Computed values

Formula; Space group; Case; Method; Remark; Result; expt.
MgHgSn2As3P; P1; -; DFT-HSE06; -; energy of mixing ΔE_mix (reference states: MgHgSn2As4 and MgHgSn2P4, both in space group I-4) 2.075 meV atom⁻¹; -
BaAuIn3; I4mm; -; DFT-HSE06; -; bulk modulus B_0 50 GPa; -
CaMgAgAuZn; C2221; -; PBEsol+D3(BJ); -; enthalpy of formation -0.36 eV/atom; -
NaCl-type SrS; -; -; vdW-DF3-opt1; -; average volume per atom 26.6 Å^3/atom; volume 27.26 Å³/atom (diffraction)
HfTi2AlC4; Pmmm; -; PET-OMAD-S (machine-learned potential); -; enthalpy of formation -0.50 eV/atom; -
GeSi3; P-6m2; ε_biax = -1% in the (0001) plane; DFT-r2SCAN; -; (0001) out-of-plane strain 0.297 %; -
In3GaPSb3; R3m; at 1.5 GPa; r²SCAN+D4; -; calculated energy band gap 0.00 eV; -
ScMnPt2; I4/mmm; keeping the TiMnPt2 lattice; DFT-r2SCAN; -; softest optical mode frequency at q = 0 (negative if unstable) 110.6 1/cm; -
CaCdCu4; F-43m; -; DFT-PBEsol; without LO-TO splitting; ω_max(Γ) 260 1/cm; -
CaAuCuSi2; I-4m2; -; DFT-HSE06; -; calculated energy band gap 0.00 eV; -
KZrO3; C2/m; -; DFT-r2SCAN; -; "a-axis lattice constant 11.13 angstrom; b-axis lattice constant 4.150 angstrom; lattice constant c 7.231 angstrom; density 4.088 g/cm^3; average nearest-neighbor distance 2.040 angstrom; angle β between the conventional lattice vectors a and c 119.8 °"; -
Ir3PtGe4; P4/mmm; -; rVV10; doubtful: it includes the strain energy of another functional's geometry; enthalpy of formation 0.10 eV/atom; -
ZnInAlSeTe3; P1; -; DFT-PBEsol; doubtful; electron effective mass 0.13 mₑ; -
SnSiSe3; R-3; -; DFT-r2SCAN; doubtful: it relaxed to a cell whose proportions differ from the given one's by over 8%; "directionally averaged hole effective mass (harmonic mean) 0.645 mₑ; Hill shear modulus 12.12 GPa; E_Hill 31.01 GPa; C11 92.14 GPa; C12 39.30 GPa; C13 10.33 GPa"; -
Pb2ZnO3; Immm; -; r²SCAN0; -; average volume per atom 15.3 Å^3/atom; -
Ti4Pt4GeSi3; I-42m; -; PET-OMAD-S (machine-learned potential); -; enthalpy of formation -0.96 eV/atom; -
In2NAs; P3m1; ε_biax = +3% in the (10-10) plane; rSCAN; -; average DOS within approximately ±0.2 eV of the Fermi level 0.179 states/eV per atom; -
Cd2Mg4S5Se; R3m; -; vdW-DF3-opt1; -; calculated E_g (direct) 1.790 eV; -
Ti6Zn2Al3In; I4mm; -; SevenNet-l3i5 (machine-learned potential); -; average volume per atom 16.3 Å^3/atom; -
Cu2CdSnSe2S2; Fmm2; -; MACE-MPA-0 (machine-learned potential); -; enthalpy of formation -0.40 eV/atom; -
LaCuAs2; R-3m; -; DFT-PBEsol; -; enthalpy of formation -0.58 eV/atom; -
tetragonal GeO2; -; ε_biax = -0.75% in the (110) plane; PET-OMAD-S (machine-learned potential); -; average volume per atom 9.3 Å^3/atom; unstrained GeO2 (P42/mnm): volume 9.20 Å³/atom (diffraction)
CdHg3Zn2Se6; P3m1; -; DFT-r2SCAN; -; enthalpy of formation -0.51 eV/atom; -
TiMo5Ge2; P-4m2; -; MACE-MPA-0 (machine-learned potential); -; softest optical mode frequency at q = 0 (negative if unstable) 131.5 1/cm; -